Computed values

Compound	Symmetry	Case	Theory	Remark	Result	observed
Bi2O2S	I4/mmm	on the lattice of Bi2O2Se	HSE	-	calculated VBM–CBM gap 1.30 eV	-
Bi1 Ga1 In2 Sb2	Imm2, orthorhombic	-	GGA-PBEsol	-	V/N 33.7 Å^3/atom	-
Ga3 In1 N4	P-4m2, tetragonal	-	HSE06@PBE	-	calculated VBM–CBM gap 2.03 eV	In0.25Ga0.75N (alloy, wurtzite, P63mc): band gap = 2.71 eV (film, spectroscopic ellipsometry)
Mg2 O6 Si1 Sn1	R3, rhombohedral	-	HSE	-	calculated VBM–CBM gap 5.46 eV	-
TiTaGe2Si2	C2	-	GGA-PBE	-	V/N 15.4 Å^3/atom	-
Ba2 Ga2 Hg1 O6	R-3m, rhombohedral	-	MACE-MPA-0 (machine-learned potential)	-	enthalpy of formation -1.85 eV per atom	-
Rh1 Ru5	P-3m1, trigonal	under biaxial strain of +1.2% in the (0001) plane	GGA-PBEsol	-	density of states within about 0.4 eV of the Fermi energy 0.948 states/eV per atom	-
Cu2 Ir1 Ni2	I4/mmm, tetragonal	-	GGA-PBE	doubtful: it includes the strain energy of another functional's geometry	enthalpy of formation 0.15 eV per atom	-
ZrPbPBr	-	sheet	GGA-PBEsol	-	enthalpy of formation -0.76 eV per atom	-
B4 N1 P1 Sb2	R3m, rhombohedral	-	PET-OMat-S (machine-learned potential)	-	enthalpy of formation 0.46 eV per atom	-
cubic SrHfO3	Pm-3m	at 4 GPa	GGA-PBEsol	-	average electron effective mass 0.46 m_e	-
Si2 Ti1 Zr1	Pmmn, orthorhombic	-	PET-OMAD-S (machine-learned potential)	-	enthalpy of formation -0.63 eV per atom	-
In2 P1 Sb1 Sr1	P6_3mc, hexagonal	+0.5% uniaxial deformation along [0001]	PET-MAD-S 1.6 (machine-learned potential)	-	V/N 30.3 Å^3/atom	-
KInS2	R-3m	-	GGA-PBE	-	V/N 24.7 Å^3/atom	KInS2 (C2/c): volume = 27.91 Å³/atom (diffraction)
Nb1 P2 Ta1	Pmm2, orthorhombic	+0.5% uniaxial deformation along [100]	r²SCAN	-	calculated VBM–CBM gap 0.00 eV	-
CaNiVO4	Pmmn	-	r²SCAN	-	calculated band gap on the k-point mesh, which may exceed the true gap (0 if below 0.1 eV) 0.69 eV	-
Al2 Ga1 In1 Sb4	P1, triclinic	P1 atomic arrangement with 58% mixed pairs	revTPSS	doubtful: it includes the strain energy of another functional's geometry	enthalpy of formation -0.06 eV per atom	-
Sc2 Se1 Te2	-	freestanding sheet	revPBE	-	CBM depth below vacuum 4.79 eV	-
Al1 B2 Ga1 N4	Amm2, orthorhombic	+2% strain along the [001] axis, no transverse cell relaxation	LDA	-	average electron effective mass 0.49 m_e	-
Mo1 N2 W1	P-3m1, trigonal	-	GGA-PBEsol	-	V/N 9.9 Å^3/atom	-
Rb2GeS3	C2/m	+3% biaxial strain in the (001) plane	HSE06@PBE	-	calculated VBM–CBM gap 3.37 eV	-
La1 Mn1 Si2	Cmcm, orthorhombic	-	RPBE	-	net magnetization 0.47 μB per atom	net moment = 0.45 μB/atom (extrapolated to infinite field, at 4.2 K, by magnetic measurements, on a polycrystal)
As3 Ga4 P1	Cm, monoclinic	under biaxial strain of -3% in the (001) plane, other dimensions fixed	GGA-PBEsol	-	harmonic mean of the directional hole effective masses 0.177 m_e; strain energy E_s 23.89 meV per atom; average in-plane stress (tensile positive) -6.020 GPa	-
MoReSe4	P-6m2	-	rSCAN	-	density of states within about 0.2 eV of the Fermi energy 0.605 states/eV per atom	-
Pb2 S1 Se1	R-3m, rhombohedral	-	r²SCAN	-	polycrystalline shear modulus in the Voigt-Reuss-Hill approximation 30.68 GPa; isotropic Young's modulus in the Voigt–Reuss–Hill (VRH) scheme 77.53 GPa; relative energy E_rel (reference: C2/m structure) -2.23 meV per atom; Poisson's ratio from the Hill-averaged bulk and shear moduli 0.264; speed of sound (longitudinal, polycrystalline) 3.505 km/s	-
titanium trialuminide	Imm2, orthorhombic	-	GGA-PBEsol	-	density of states within about 0.2 eV of the Fermi energy 0.456 states/eV per atom; average v_F 4.930 10⁵ m/s	-
GaAlNAs	Pmm2	on the lattice of GaAlNP	GGA-PBEsol	-	avg. NN distance r_NN 2.052 angstrom; ⟨d⟩ from the As site to its 4 NNs 2.331 angstrom	-
Br2 K2 P2 Zn3	Ima2, orthorhombic	strained +1.5% in shear between [001] and [100]	RPBE	-	average electron effective mass 0.29 m_e	-
Ga1 In1 Te2	-	freestanding sheet	PBEsol+D3(BJ)	-	average in-plane Young's modulus of the sheet 52.36 N/m	-
Al1 B3 N4	Imm2, orthorhombic	under 8 GPa pressure	HSE06@PBE	-	calculated VBM–CBM gap 3.08 eV	-
Co2 P1 Sb1 Zr2	R3m, rhombohedral	under 4.5 GPa pressure	GGA-PBE	-	relative volume change -2.820 %	-
Cu2 Ga1 O4 Sc1	P312, trigonal	-	MACE-MPA-0 (machine-learned potential)	-	V/N 12.3 Å^3/atom	-